DFT results

[PBEsol+D3] zinc(II) oxide, substitutional N impurity at the O site, x_N = 12.5% (remark: doubtful: the moment doesn't fit the electron count, so bands are partly filled on this k-mesh): M_tot per cell = 0.658 Bohr magnetons, largest atomic spin magnetic moment = 0.296 Bohr magnetons
[PET-OMAD-S (machine-learned potential)] TaW3 (space group R-3m), (0001) surface, 3.7 Å film: γ_surf = 3.47 J/m²
[PBEsol] epsilon-iron monosilicide (space group P2_13): a = 4.403 angstrom, D_calc = 6.532 g/cm3, avg. NN distance rNN = 2.257 angstrom, shortest interatomic distance d_min = 2.257 angstrom; vs experiment: a = 4.49 Å (B20, powder, mechanically alloyed, formed alongside B2 Fe(Al,Si)), density = 6.21 g/cm³ (cubic)
[PBE0] triclinic V4Bi4O15Cl (space group P1): theoretical energy of the lowest unoccupied state relative to the highest occupied state = 3.305 eV, largest atomic spin magnetic moment = 0.708 Bohr magnetons
[AM05] ZnSiO3 (space group Imm2), neutral Zn vacancy, 30-atom cell, from the pure elements (remark: doubtful: it includes the strain energy of another functional's geometry): energy of formation = 5.08 eV
[r2SCAN] orthorhombic AlInMgO4 (space group Imma): a = 5.917 angstrom, unit cell dimension b = 6.127 angstrom, c = 8.596 angstrom
[PBEsol+D3] In2Ga2S2TeSe (space group P31m), neutral Te-on-In antisite (next to 1 In, 2 Se and 1 Te), 24-atom cell, from the pure elements (remark: doubtful: it includes the strain energy of another functional's geometry): energy of formation = 2.02 eV
[PBE] HfZrSe4 (space group I-4m2), (100) surface, 10.5 Å film: ionisation energy = 5.74 eV
[PBE] Cd3ZnS2Se2 (space group Cm), (010) surface, 8.4 Å film: ionisation energy = 5.84 eV
[LDA] AlMoB MAB phase (remark: doubtful: it includes the strain energy of another functional's geometry): heat of formation = -0.48 eV/atom; vs experiment: formation enthalpy = -132 kJ/mol (layered orthorhombic AlMoB, ceramic, 298 K, thermal analysis and calorimetry with literature data for MoB and Al)
[SevenNet-l3i5 (machine-learned potential)] trigonal ordered Cd0.5Mg0.5S (space group P3m1), neutral missing Cd atom, 36-atom supercell, elemental reference states: energy of formation = 3.18 eV
[PBEsol] trigonal VGaGe2 (space group P3m1), (11-20) slab, 8.2 Å thick layer: work function Φ = 4.49 eV
[LAK] tetragonal AuPd (space group P4/nmm) (remark: doubtful): density of states N(E) averaged over approximately EF ± 0.4 eV = 0.674 states/eV per atom
[PBEsol] cubic ordered Si0.5Ge0.5 (space group Fm-3m): B0 = 92 GPa
[PET-OMat-S (machine-learned potential)] trigonal Ga2AlIn3As3Sb3 (space group P31m): heat of formation = -0.13 eV/atom
[PBEsol] MnCdBr2Cl2, atomically thin sheet: ionisation energy = 6.18 eV
[RPBE] rhombohedral Zr2Hf2CN3 (space group R3m): density of states N(E) averaged over approximately EF ± 0.4 eV = 0.286 states/eV per atom
[PBE+D3(BJ)] cubic KCsS (space group F-43m), (110) slab, 8.2 Å thick layer: theoretical min. direct gap = 1.730 eV
[PW91] trigonal ordered Ge0.5SiSn0.5C (space group P3m1), neutral missing Ge atom (site 2 of 2), 48-atom supercell, elemental reference states (remark: doubtful: it includes the strain energy of another functional's geometry): energy of formation = -1.76 eV
[LDA] monoclinic ordered CdAl2Se1.5S2.5 (space group Cm): D_calc = 4.332 g/cm3, avg. NN distance rNN = 2.448 angstrom, a = 12.70 angstrom, unit cell dimension b = 7.359 angstrom, c = 7.329 angstrom, conventional unit cell angle β = 125.2 °
[PBE+D3] CuAu-ordered GaAs0.5P0.5: V/N = 22.2 Å3/atom
[PBE+D3(BJ)] Ca2CuO3, (001) film, about 12 Å thick, with Sr for the outermost Ca (remark: doubtful): density of states N(E) averaged over approximately EF ± 0.2 eV = 0.120 states/eV per atom
[PET-OMat-S (machine-learned potential)] trigonal NbSiC2 (space group P3m1), neutral missing Nb atom (site 2 of 2), 32-atom supercell, elemental reference states: energy of formation = 3.41 eV
[PBE] ThCr2Si2-type Co2BaAs2, (101) slab, 3.8 Å thick layer: net magnetization = 0.40 μB/atom
[PBE] monoclinic Pb2HfSi3N8 (space group C2) (remark: doubtful: the gap is so narrow that the bands may be inverted): directionally averaged hole effective mass (harmonic mean) = 2.110 m_e
[PBEsol] WMoN2 (space group P3m1), (11-20) surface, 4.4 Å film: density of states N(E) averaged over approximately EF ± 0.2 eV = 0.484 states/eV per atom
[PBE] pyrite iron(II) disulfide, substitutional P impurity at the S site, x_P = 12.5%: M_tot per cell = 1 Bohr magnetons, largest atomic spin magnetic moment = 0.373 Bohr magnetons
[rVV10] monoclinic ordered FePS1.5Se1.5 (space group Cm), atomically thin sheet, number of layers: 1: avg. NN distance rNN = 2.205 angstrom, height difference Δz between the highest and lowest atoms = 3.409 angstrom, a = 6.139 angstrom, unit cell dimension b = 10.61 angstrom
[SevenNet-l3i5 (machine-learned potential)] hexagonal ZnAu (space group P6_3/mmc), (11-20) slab, 8.1 Å thick layer: γ_surf = 0.58 J/m²
[EAM (force field)] orthorhombic PdPt3Mo2 (space group Pmm2), (110) slab, 6.7 Å thick layer: γ_surf = 1.93 J/m²
[LDA] tetragonal WHfO4 (space group P4/mmm): density of states N(E) averaged over approximately EF ± 0.2 eV = 0.680 states/eV per atom
[PBE] trigonal FeScGe (space group P31m), neutral missing Ge atom (next to 6 Fe and 3 Sc), 27-atom supercell, elemental reference states: energy of formation = 2.29 eV